First-principles data

Q: What does r2SCAN give for ordered Ag5Te2Se0.5S0.5 [C2, monoclinic]?
A: The lattice parameter a is 4.610 Å, the lattice parameter b is 13.71 Å, the c-axis lattice parameter is 13.06 Å, the mass density is 6.840 g/cm^3, the average nearest-neighbor distance ⟨dNN⟩ is 2.628 Å and the lattice angle β of the conventional cell is 90.05 °.

Task: estimate the r2SCAN result for ordered Ba0.5Sr0.5Bi2O6 [C2/m, monoclinic] (+1.6% biaxial strain in the (001) plane).
Answer: E_strain 2.198 meV atom⁻¹ and ⟨σ∥⟩ (tension positive) 1.458 GPa

Task: estimate the PBEsol result for La3Cu2Zn4 [C2/m, monoclinic].
Answer: frequency of the lowest Γ-point optical mode (negative values denote imaginary frequencies) 27.42 cm^-1

Task: estimate the SCAN+rVV10 result for PbHgSSe [R-3m, rhombohedral].
Answer: mean density of states in a window of roughly ±0.2 eV centred on EF 0.125 states/eV per atom

Q: What does HISS give for CrPt9Au2 [P4/mmm, tetragonal]?
A: The net spin moment is 0.53 Bohr magnetons per atom.

Q: What does HSE06 give for Fe9Al8In4 [P1] (+2.25% biaxial strain in the (100) plane, other dimensions held)?
A: The net spin moment is 0.99 Bohr magnetons per atom.

Task: estimate the HSE06 result for ordered BaN3I0.5Br0.5 [Pm, monoclinic].
Answer: computed band gap Eg 4.58 eV

Measurements on N2 (Pa-3) find an optical gap of 8.5 eV (film, 6 K, VUV absorption).
Task: estimate the HSE12 result for alpha-N [Pa-3, cubic] (at 0.5 GPa) (remark: doubtful: the result may owe much to the strain of another method's geometry).
Answer: computed band gap Eg 10.07 eV

Task: estimate the LDA result for Ba2SrCaTe4 [P2/m].
Answer: direction-averaged hole mass mh (harmonic mean) 0.316 m_e

Q: What does PBEsol give for Mn2Co5Pt [P4mm, tetragonal]?
A: The lattice parameter a is 2.728 Å, the c-axis lattice parameter is 12.51 Å, the mass density is 10.70 g/cm^3, the average nearest-neighbor distance ⟨dNN⟩ is 2.443 Å, the minimum distance from Mn to its nearest neighbors is 2.424 Å and the largest Mn–ligand distance in the first coordination shell is 3.000 Å.

Task: estimate the r2SCAN+rVV10 result for TlGeTe3 [P-31m, trigonal].
Answer: mass density 6.836 g/cm^3, average nearest-neighbor distance ⟨dNN⟩ 2.657 Å, lattice parameter a 7.258 Å, c-axis lattice parameter 7.027 Å and mean Tl-site bond distance (CN = 6) 3.127 Å

Q: What does r2SCAN give for MgSnO2 [Pmmn, orthorhombic]?
A: The ΔHf is -1.86 eV/atom.